Q: What does DFT (PBE) give for SnGeSi2O8 in P3?
A: The theoretical band-gap energy is 2.95 eV.

Q: What does rigid-ion Morse (force field) give for MgZn2O3 in Imm2 (+3% biaxial strain in the (001) plane, other dimensions held)?
A: The ΔE vs. the undeformed cell is 17.77 meV per atom and the mean biaxial stress (tension positive) is 7.472 GPa.

Q: What does DFT (PBEsol) give for ordered In0.5Ga0.5Sb in P3m1 (-1.2% biaxial strain in the (10-10) plane)?
A: The ΔE vs. the undeformed cell is 2.822 meV per atom and the mean biaxial stress (tension positive) is -1.169 GPa.

Task: estimate the DFT (PBEsol) result for MnTe in P63/mmc (remark: doubtful).
Answer: cell length c 6.189 Å and largest Mn–ligand distance in the first coordination shell 3.095 Å
Experimentally, it has a = 4.13, c = 6.71 Å (NiAs type (B8)).

Q: What does DFT (PBEsol) give for HfZr2CN2 in P3m1?
A: The N(E) within ~0.2 eV of EF is 0.292 states/eV per atom.

Task: estimate the DFT (PBE) result for Hf2CN in R-3m (+1% biaxial strain in the (0001) plane, other dimensions held).
Answer: N(E) within ~0.2 eV of EF 0.218 states/eV per atom and average electron speed at the Fermi level 9.106 10⁵ m/s

Q: What does HSE06 hybrid DFT give for Cd2Hg3ZnTe6 in P3m1 (P3m1 order with 10% unlike pairs) (remark: doubtful: it includes the strain energy of another functional's geometry)?
A: The energy relative to the P3m1 ordering with 20% unlike pairs is 0.508 meV per atom.

Q: What does SevenNet-l3i5 (machine-learned potential) give for Mg4TeSeS2 in Cm (remark: without LO-TO splitting)?
A: The highest Γ-point phonon frequency is 321 cm^-1.

Task: estimate the DFT-LDA result for SrPbSnTiO6 in I-4 (+0.75% biaxial strain in the (100) plane) (remark: doubtful).
Answer: conduction-band effective mass 0.62 mₑ

Q: What does DFT (PBE) give for TiMoC in P3m1 (+1% uniaxial strain along [0001])?
A: The volume is 12.7 Å3/atom.

Task: estimate the PET-OMat-S (machine-learned potential) result for ZrNbN2 in P-6m2 (+3.6% uniaxial strain along [11-20]).
Answer: ΔE vs. the undeformed cell 17.69 meV per atom and stress along the uniaxial loading direction (positive for tension) 13.34 GPa

Task: estimate the RPBE result for SiO2 in I41/amd (-2.4% uniaxial strain along [100]) (remark: without LO-TO splitting).
Answer: highest Γ-point phonon frequency 981 cm^-1
Experiment gives unstrained SiO2 (P42/mnm) a highest zone-centre phonon of 966.2 cm⁻¹ (Raman).

Q: What does DFT (PBE) give for NaAlO2 in R3m (at 4.5 GPa) (remark: doubtful)?
A: The hole conductivity effective mass (directional harmonic mean) is 1.321 mₑ.

Q: What does r2SCAN meta-GGA give for Zr2TiGeO8 in Cm (-3.6% biaxial strain in the (010) plane, other dimensions held)?
A: The avg. NN distance rNN is 1.855 Å, the d_min(Zr–first shell) is 1.915 Å and the largest Zr–ligand distance in the first coordination shell is 2.167 Å.

Q: What does HSE06@PBE give for BaSr3Si4N8 in Cm (+1.5% biaxial strain in the (001) plane)?
A: The theoretical band-gap energy is 3.90 eV.

Task: estimate the r2SCAN meta-GGA result for W2MoGe3Si3 in I4mm.
Answer: formation energy per atom -0.14 eV/atom

Task: estimate the r2SCAN meta-GGA result for Y2O3 in P21/m.
Answer: d_min(O–first shell) 2.189 Å and largest O–ligand distance in the first coordination shell 2.699 Å

Q: What does r2SCAN meta-GGA give for ordered Hf0.5Zr0.5O2 in Pc (+1% biaxial strain in the (010) plane)?
A: The ΔE vs. the undeformed cell is 1.871 meV per atom and the mean biaxial stress (tension positive) is 2.653 GPa.

Task: estimate the DFT (PBE) result for TiW in Cmmm.
Answer: a 3.173 Å, unit-cell parameter b 4.542 Å, cell length c 4.487 Å, density 11.90 g cm⁻³, avg. NN distance rNN 2.748 Å and d_min(Ti–first shell) 2.748 Å

Q: What does DFT (PBE) give for Nb2WCN2 in Amm2?
A: The theoretical band-gap energy is 0.00 eV.

Task: estimate the DFT (PBE) result for Nb2C in P-3m1 (+1.5% shear strain between [11-20] and [0001]).
Answer: avg. NN distance rNN 2.193 Å, d_min(Nb–first shell) 2.193 Å and largest Nb–ligand distance in the first coordination shell 2.196 Å

Task: estimate the DFT (PBE) result for R-Nb2O5 in C2/m (+0.5% uniaxial strain along [010]).
Answer: volume 14.4 Å3/atom
When unstrained Nb2O5 (C2/m) is measured, the volume is 14.64 Å³/atom (diffraction).

Task: estimate the PBE+D4 result for Ba2Al4AsP3 in P21 (-1.5% uniaxial strain along [100]).
Answer: volume 23.8 Å3/atom

Q: What does r2SCAN meta-GGA give for LiAsF6 in R-3?
A: The theoretical lowest direct bandgap is 6.561 eV.

Q: What does DFT (PBE) give for NaBiO2 in R-3m (+1.5% biaxial strain in the (10-10) plane)?
A: The theoretical band-gap energy is 0.95 eV.

Task: estimate the HSE03 result for rutile CoF2 (-0.8% biaxial strain in the (001) plane).
Answer: maximum spin magnetic moment on a single atom 2.785 μB
In experiments on unstrained CoF2 (rutile, P42/mnm), the ordered moment is 2.57 μB (powder, for Co, neutron diffraction).

Task: estimate the DFT (PBE) result for WNb2Mo3Co7 in R3m.
Answer: net spin moment 0.19 Bohr magnetons per atom

Task: estimate the rVV10 result for ZrPtS4 in C2/m.
Answer: conduction-band effective mass 0.39 mₑ

Task: estimate the r2SCAN meta-GGA result for ordered Al0.5In0.5N in Cm (+1.5% biaxial strain in the (001) plane, other dimensions held).
Answer: hole conductivity effective mass (directional harmonic mean) 0.432 mₑ

Q: What does rev-vdW-DF2 give for NbMoSe3S in P3m1 (remark: without LO-TO splitting)?
A: The highest Γ-point phonon frequency is 376 cm^-1.

Task: estimate the PET-OMat-S (machine-learned potential) result for Ta2NbC3 in Immm.
Answer: volume 11.3 Å3/atom

Q: What does DFT (PBE) give for V3O4 in Fd-3m (remark: not the ground state)?
A: The volume is 10.7 Å3/atom.